HSE06 gives Cd4MgS5 (R3m, rhombohedral) (remark: without LO-TO splitting) a highest phonon wavenumber at q = 0 (without LO–TO splitting) of 372 1/cm. PBEsol predicts that CuRu3 (Pmmm, orthorhombic) (remark: without LO-TO splitting) has a highest phonon wavenumber at q = 0 (without LO–TO splitting) of 245 1/cm. Experimentally, unstrained VPt3 (Pm-3m) has a volume of 14.59 Å³/atom (diffraction). r²SCAN+rVV10 gives VPt3 (Pm-3m) (+3% uniaxial strain along [001]) a V/N of 15 Å3/atom. SCAN predicts that HfMgSc2 (P4/mmm, tetragonal) has a V/N of 23 Å3/atom. PBEsol predicts that Li2Ni3Ti (P4/mmm, tetragonal) has a min. optical phonon freq. at Γ (imag. as negative) of 120.2 1/cm. WC gives AuHf (P4/nmm, tetragonal) (lattice fixed to that of TaAu) (remark: doubtful) an average Fermi velocity of 3.894 10⁵ m/s. HSE06 gives cubic AlCs2F6Na (Fm-3m, cubic) ((001) in-plane biaxial strain of -1%) a calculated band gap of 9.0 eV. PBEsol gives AlC3GeNSn2 (Pm, monoclinic) an ω_max(Γ) of the simulation cell of 715.5 1/cm and an E_mix (ref. AlSn3C3N and AlGe3C3N, both Pm) of 1.828 meV per atom.